Calculated properties

Formula  Symmetry  Case  Theory  Volume [Å^3/atom]  measured
CuPt-ordered In0.5Ga0.5P  -  -  PBEsol  22.7  -
Pt2 Ti1  No. 65  -  EAM (force field)  15.7  -
Au2 Lu1  No. 227  -  PBEsol  19.8  -
rock-salt CaS  Fm-3m  +0.8% biaxial strain in the (111) plane  r2SCAN  23.4  unstrained CaS (Fm-3m): volume = 23.03 Å³/atom (diffraction)
tetragonal Pt2Si  -  -1% biaxial strain in the (001) plane  PBEsol  15.2  unstrained Pt2Si (I4/mmm): volume = 15.49 Å³/atom (diffraction)
B3 BeS  -  -1.5% uniaxial strain along [111]  MS2  14.1  -
As2 Ca1 Mg2  No. 164  at 1 GPa  LDA  22.0  As2 Ca1 Mg2 (P-3m1) at ambient pressure: volume = 23.26 Å³/atom (diffraction)
N3 S1 Sc4  No. 221  -  PBE  13.0  -